We ran GW (G0W0@HSE06) on SrGa2Te4 [I422] and found that its calculated band gap is 1.46 eV. Experiment gives SrGa2Te4 (I4/mcm) a band gap of 0.93 eV (powder, 295 K, diffuse reflectance).
We ran AM05 on zinc-blende indium mononitride ((001) biaxial strain, ε = +1.6%) and found that its calculated band gap is 0.00 eV. In the lab, unstrained InN (zincblende, F-43m) shows a band gap of 0.61 eV (direct).
We ran HISS+SOC on Hg₄SSe₂Te [No. 115] (remark: doubtful: so small a gap may close between the k-points) and found that its calculated band gap is 0.08 eV.
When germanous oxide [No. 87] is calculated with r²SCAN0, the calculated band gap is 3.12 eV.
We ran hybrid DFT (HSE06) on CsCdGaCl₆ [No. 149] and found that its calculated band gap is 5.04 eV.
We ran HISS+SOC on Nb₃CuAu₂Zn₆ [No. 65] (-3.6% uniaxial deformation along [010], cell otherwise fixed) and found that its calculated band gap is 0.00 eV.
When SnMgSe₂ [No. 186] is calculated with DFT (r2SCAN), the calculated band gap is 1.18 eV.
When TiWNbC3 [P3m1] is calculated with DFT (PBEsol), the calculated band gap is 0.00 eV.
When SnSb₂O₆ [No. 15] is calculated with hybrid DFT (HSE06), the calculated band gap is 0.60 eV.
When MgScPtRh [No. 216] is calculated with M06-SX, the calculated band gap is 0.00 eV.
When Ba₅SrB₂P₂O₆ [No. 187] is calculated with hybrid DFT (HSE06), the calculated band gap is 2.56 eV.
When V₅Zn [No. 65] (using the V₅Au cell parameters) is calculated with r²SCAN+SOC, the calculated band gap is 0.00 eV.